According to r2SCAN meta-GGA, hexagonal LiBaBi intermetallic [No. 189] has a volume of 34 Å³ per atom.
According to r2SCAN meta-GGA, stannite CuZn2InSe4 has a volume of 24 Å³ per atom.
At the r2SCAN meta-GGA level, tetragonal Rb2SeCl2F4 [No. 139] shows a volume of 25 Å³ per atom.
According to r2SCAN+rVV10, trigonal potassium nickel chloride (K2NiCl6) [No. 164] has a volume of 24 Å³ per atom.
According to r2SCAN+rVV10, orthorhombic ScTeI [No. 59] has a volume of 34 Å³ per atom.
According to r2SCAN meta-GGA, monoclinic Ba3LaCu3NiO8 [No. 15] has a volume of 15 Å³ per atom.
According to r2SCAN meta-GGA, tetragonal copper cobalt oxide (Cu3Co3O8) [No. 115] has a volume of 10 Å³ per atom.
At the r2SCAN+rVV10 level, CsCu2IBr2 [Pm] shows a volume of 30 Å³ per atom.
According to r2SCAN meta-GGA, NiOsCu2Al6 [P3m1] has a volume of 15 Å³ per atom.
According to r2SCAN meta-GGA, hexagonal lutetium actinium beryllium silicide (LuAcBe2Si2) [No. 194] has a volume of 19 Å³ per atom.
According to r2SCAN+rVV10, monoclinic vanadium oxide (V2O5) [No. 12] has a volume of 13 Å³ per atom. Experiment gives V2O5 (Pmmn) a volume of 12.80 Å³/atom (292 K, diffraction).
According to r2SCANh, tetragonal AgBS2 [No. 122] has a volume of 16 Å³ per atom.
At the r2SCAN meta-GGA level, monoclinic Na3MgSbO5 [No. 12] shows a volume of 11 Å³ per atom.
At the HSE06 hybrid DFT level, orthorhombic hafnium tantalum oxide (Hf3Ta2O11) [No. 52] shows a volume of 12 Å³ per atom.
According to r2SCAN meta-GGA, orthorhombic tungsten iron carbide (WFeC) [No. 62] (non-spin-polarized) has a volume of 10 Å³ per atom.
According to r2SCAN meta-GGA, orthorhombic iron zinc carbide (Fe8Zn2C) [No. 65] has a volume of 11 Å³ per atom.
At the DFT (PBE) level, cubic rubidium nickel palladium fluoride (Rb2NiPdF6) [No. 225] shows a volume of 15 Å³ per atom.
At the DFT (PBE) level, orthorhombic Th2IrGa3 intermetallic [No. 51] (non-spin-polarized) shows a volume of 22 Å³ per atom.
At the r2SCAN meta-GGA level, tetragonal copper chromium selenide (Cu4CrSe4) [No. 121] shows a volume of 19 Å³ per atom.
At the r2SCAN meta-GGA level, YPtSi [P-62m] shows a volume of 19 Å³ per atom.
At the r2SCAN+U level, rhombohedral cobalt ruthenium oxide (CoRuO3) [No. 148] shows a volume of 10 Å³ per atom.
According to r2SCAN meta-GGA, orthorhombic Na2SiO3 [No. 36] has a volume of 13 Å³ per atom. Measurements on Na2SiO3 (Cmc21) find a volume of 12.58 Å³/atom (diffraction).
According to r2SCANh, Sr2ZnGe2O7 [P-421m] has a volume of 15 Å³ per atom. Measurements on Sr2ZnGe2O7 (P-421m) find a volume of 14.84 Å³/atom (diffraction).
According to vdW-DF2, monoclinic NbOCl2 [No. 5] has a volume of 22 Å³ per atom.